{"compound": "LaEuO3", "space_group": "P3m1", "method": "r2SCAN", "average volume per atom [Å³ per atom]": 15.4}
{"compound": "CsCrCl3", "space_group": "C2/c", "method": "r2SCAN+rVV10", "average volume per atom [Å³ per atom]": 27.1, "experiment": "CsCrCl3 (P63mc): volume 28.38 Å³/atom (diffraction)"}
{"compound": "Ag2AlTe2I", "space_group": "I-4m2", "method": "r2SCANh", "average volume per atom [Å³ per atom]": 32.1}
{"compound": "VI₃", "space_group": "P1̄", "method": "r2SCAN+U+rVV10", "average volume per atom [Å³ per atom]": 35.2}
{"compound": "Ga₂TeSe₂", "space_group": "Cc", "system": "non-spin-polarized", "method": "PBE", "average volume per atom [Å³ per atom]": 28.0, "experiment": "Ga2TeSe2 (I41md): volume 28.26 Å³/atom (diffraction)"}
{"compound": "Ag₂PbCu₂Pd₂O₈", "space_group": "Fmmm", "method": "r2SCAN", "average volume per atom [Å³ per atom]": 14.8}
{"compound": "CdBe₃S₄", "space_group": "P4̄3m", "method": "HSEsol", "average volume per atom [Å³ per atom]": 16.5}
{"compound": "Li₅Ni₁₃O₁₈", "space_group": "C2/m", "method": "r2SCAN+U", "average volume per atom [Å³ per atom]": 8.8}
{"compound": "Ag₂CdO₄", "space_group": "P2/c", "method": "r2SCAN", "average volume per atom [Å³ per atom]": 14.2}
{"compound": "BaAg₂SnS₄", "space_group": "I4̄2m", "method": "r2SCAN", "average volume per atom [Å³ per atom]": 25.1, "experiment": "BaAg2SnS4 (I222): volume 24.78 Å³/atom (diffraction)"}
{"compound": "Lu₂Ni₃Zn₁₄", "space_group": "R3̄m", "method": "r2SCAN", "average volume per atom [Å³ per atom]": 14.4}
{"compound": "NaAu₃", "space_group": "R3̄m", "method": "r2SCAN", "average volume per atom [Å³ per atom]": 20.3}
{"compound": "KPtTl3", "space_group": "Pm-3m", "method": "PBE", "average volume per atom [Å³ per atom]": 33.2}
{"compound": "KZnSb", "space_group": "P6₃/mmc", "method": "PBE", "average volume per atom [Å³ per atom]": 32.4, "experiment": "volume 31.24 Å³/atom (diffraction)"}
{"compound": "Ni₄AlSi", "space_group": "P6̄m2", "method": "r2SCAN", "average volume per atom [Å³ per atom]": 10.9}
{"compound": "NaMnTiI7", "space_group": "P63mc", "method": "PBE", "average volume per atom [Å³ per atom]": 58.4}